Computed values

compound & space group & system & functional & calculated E$_{gap}$ [eV] & observed \\
\hline
Hf$_3$SnO$_8$ & #215 & - & QSGW & 6.67 & - \\
Ti$_2$Al & #62 & - & HSE06 hybrid DFT & 0.00 & - \\
Al$_6$SbPAs$_4$ & #8 & - & PBEsol+D3 & 1.16 & - \\
In2AlN3 & P-3m1 & (10-10) surface, 8.2 Å film & r²SCAN+D3(BJ)-ATM & 0.00 & - \\
ZrAg4 & - & (110) film, about 14 Å thick ({210} on the underlying cubic axes), with Zn for the outermost Ag & HSE06 hybrid DFT & 0.00 & - \\
Mo$_2$RuTe$_4$ (001) surface & #2 & 14.1 Å thick film & HSEsol & 0.53 & - \\
monoclinic TlSO2F & P2_1/m & - & DD-PBE0 & 6.60 & - \\
Ta3In & P4/mmm & (110) surface, 7.2 Å film & BLYP & 0.00 & - \\
ordered MgGe$_{0.5}$Si$_{0.5}$O$_3$ (010) surface & #14 & 10.1 Å thick film & DFT (PBEsol) & 2.68 & - \\
BaPtSi3 & I4mm & (100) surface, 6.6 Å film & GAM & 0.00 & bulk BaPtSi3 (I4mm): band gap = 0 eV (a metal, no gap) \\
LaIr$_4$Ge$_6$ & - & thin film exposing the (001) face, approximately 9 Å thick, indexed in the unit cell of the ordered structure & DFT (PBEsol) & 0.00 & - \\
CaRhSn$_2$ (001) surface & #63 & 7.5 Å thick film & HSE06 hybrid DFT & 0.00 & - \\
Cr$_2$AlC (11$\bar{2}$0) surface & #166 & 8.4 Å thick film & DFT (PBEsol) & 0.00 & bulk Cr2AlC (P63/mmc): band gap = 0 eV (a metal, no gap) \\
BeCN$_2$ & - & thin film exposing the (100) face, approximately 9 Å thick, indexed in the ordered unit cell, with Ge on the outermost C sites & sX-LDA & 0.91 & - \\
Pd$_3$Te$_2$ & #63 & - & HSE06 hybrid DFT & 0.00 & - \\
MnNiSe2S2 & Cm & - & PBEsol+DMFT & 0.00 & - \\
La4Pd2Sn5 & C2/m & (110) surface, 12.9 Å film & HSE06 hybrid DFT & 0.00 & - \\
GaSn2Bi & I-42d & - & r²SCAN+SOC & 0.00 & - \\
Mg$_2$MnBr$_6$ & #162 & - & evGW0@r²SCAN & 5.91 & - \\
ordered NbMo$_{0.5}$W$_{0.5}$Se$_4$ & #6 & - & LAK & 0.00 & - \\
Y6Rh2Al5InGe4 & Amm2 & - & r2SCAN meta-GGA & 0.00 & - \\
Hf$_2$NiCu$_3$Al$_2$ & #156 & - & HSE06 hybrid DFT & 0.00 & - \\
Pd2Au8Ag & C2/m & (001) surface, 12.3 Å film & HISS & 0.00 & - \\
bct Sn (001) surface & #139 & 6.7 Å thick film & optB86b-vdW & 0.00 & bulk Sn (α (gray tin), Fd-3m): band gap = 0.0 eV (zero-gap) \\